InGaBP3 (#44) by LAK => computed smallest direct gap 0.962 eV
SnGe5 (#115) by HISS (remark: doubtful) => computed smallest direct gap 0.668 eV
GaAl3N4 (#215), +0.75% biaxial strain in the (111) plane by PBEsol+D3 => computed smallest direct gap 3.273 eV [expt.: Al0.75Ga0.25N (alloy, wurtzite, P63mc): band gap 5.25 eV (film, 300 K, deep-UV photoluminescence)]
Al2CO (P-4m2) by HSE06 => computed smallest direct gap 2.308 eV
CdSiN2 (#122) by HISS => computed smallest direct gap 4.509 eV
CaPbHf2O6 (#44), +1% biaxial strain in the (100) plane by HSE06 => computed smallest direct gap 4.601 eV
rutile SnO2, +3% biaxial strain in the (100) plane by M08-SO => computed smallest direct gap 5.754 eV [expt.: unstrained SnO2 (P42/mnm): band gap 3.5 eV (approximate)]
NaBeSb (P-6m2) by ωB97X => computed smallest direct gap 5.901 eV
SrHOBr (#186), on the lattice of SrHOCl by HSE06 => computed smallest direct gap 6.218 eV
CsBr (#194), started as P63/mmc by QSGW => computed smallest direct gap 7.288 eV [expt.: CsBr (Pm-3m): band gap 7.3 eV]
BeZn4SeTe4 (Imm2) by vdW-DF3-opt1 => computed smallest direct gap 1.296 eV
SrAg6F8 (#148), -1.5% uniaxial strain along [1-100] by HSE06 => computed smallest direct gap 2.436 eV
rhombohedral KNbO3, +1.5% uniaxial strain along [11-20] by TASK => computed smallest direct gap 3.910 eV
MgPbS2 (#186) by SCAN+rVV10 => computed smallest direct gap 2.478 eV
Zn2GeO4 (#74) by HSE06 => computed smallest direct gap 3.410 eV [expt.: Zn2GeO4 (R-3): band gap 4.4 eV (powder, diffuse reflectance)]
CdZn2S3 (Cc), at 2 GPa by HSE06 => computed smallest direct gap 2.876 eV
KHg2AlS4 (#23), at 0.5 GPa by RS-DDH => computed smallest direct gap 3.272 eV
Ba2CN2BrI (#8), at 1.5 GPa by HSE06 => computed smallest direct gap 5.093 eV
3R-WS2 (R3m), +3.6% shear strain between [11-20] and [1-100] by HSEsol => computed smallest direct gap 2.405 eV [expt.: unstrained WS2 (3R, R3m): smallest direct gap 2.06 eV (77 K, A exciton transition energy, exciton binding not added)]
HfZrO4 (#115) by rSCAN => computed smallest direct gap 4.902 eV
Li3InAl2Se6 (I-4) by DD-r2SCANH => computed smallest direct gap 4.056 eV
Sr2HfS4 (Pbam), -1% uniaxial strain along [010] by GW (G0W0 from HSE06) => computed smallest direct gap 2.888 eV
NaYF4 (P4/mmm) by HSE06 => computed smallest direct gap 9.419 eV
MgSnZn2O4 (#25) by rVV10 => computed smallest direct gap 1.529 eV